{"compound": "orthorhombic Mn2TeO6", "space_group": "Pbcn", "method": "r²SCAN", "volume [Å³ per atom]": 11}
{"compound": "orthorhombic Fe2MnY3C6", "space_group": "Amm2", "system": "double counting: fixed, bands: r2scan, kelvin: 600", "method": "r2SCAN+DMFT at 600 K with a fixed double counting, paramagnetic", "paramagnet's gap by DMFT [eV]": 0.0, "paramagnet's largest lasting local moment along one axis by DMFT [μB]": 1.31, "largest instantaneous local moment along one axis by DMFT [μB]": 2.28}
{"compound": "α-MnSO4", "method": "r2SCAN+U", "volume [Å³ per atom]": 12, "experimental value": "volume 12.09 Å³/atom (diffraction)"}
{"compound": "rhombohedral Pd2Co7S8", "space_group": "R3m", "method": "r²SCAN", "shear modulus [GPa]": 40, "Young's modulus [GPa]": 103}
{"compound": "Sc2MoN4", "space_group": "Pmma", "method": "r²SCAN", "formation energy [eV per atom]": -1.3}
{"compound": "FeV(BO3)2", "space_group": "P312", "method": "DFT (HSE06)", "band gap of the HSE06 run from which G0W0 starts [eV]": 2.47}
{"compound": "LaY2AlO6", "space_group": "Cmc21", "method": "derived from the RPA on formation and cohesion (on r2SCAN's orbitals)", "formation energy per O atom by the RPA [eV]": -6.19}
{"compound": "tetragonal In2TeS4 (100)", "space_group": "I4/m", "method": "r2SCAN+rVV10", "ionization energy [eV]": 6.3}
{"compound": "orthorhombic ScCu3O3", "space_group": "Pnna", "method": "r²SCAN", "volume [Å³ per atom]": 12}
{"compound": "MgMnFeS3", "space_group": "P1", "method": "r2SCAN+rVV10", "density [g/cm³]": 3.64, "energy above competing phases [meV/atom]": 27, "cohesive energy [eV/atom]": 4.32, "states at Fermi level [per eV per atom]": 0.07}
{"compound": "tetragonal TiCu2O4", "space_group": "I4_1/amd", "method": "r²SCAN", "formation energy [eV per atom]": -1.8}
{"compound": "tetragonal Bi2Ra6O11", "space_group": "I-4", "method": "HSE06", "calculated least direct gap [eV]": 2.29}
{"compound": "orthorhombic TiLa2N3", "space_group": "Immm", "method": "PBEsol+DMFT at 600 K with a fixed double counting", "magnetic ions' share of the states at the poorer edge of the gap by DMFT, taken as 0 if there is no gap or a wide band sets it [%]": 0.00}
{"compound": "1T'''-MoS2", "space_group": "P31m", "method": "r2SCAN+D4", "density [g/cm³]": 4.77, "energy above competing phases [meV/atom]": 195, "experimental value": "MoS2 (molybdenite, P63/mmc): density 5.06 g/cm³"}
{"compound": "monoclinic Ti2GaSbO8 (001)", "space_group": "P2/m", "method": "r²SCAN", "surface energy [J/m²]": 0.8}
{"compound": "ReO3-type AlF3", "method": "HSE06", "calculated least direct gap [eV]": 10.95, "experimental value": "AlF3 (R-3c): band gap 11.0 eV (approximate value)"}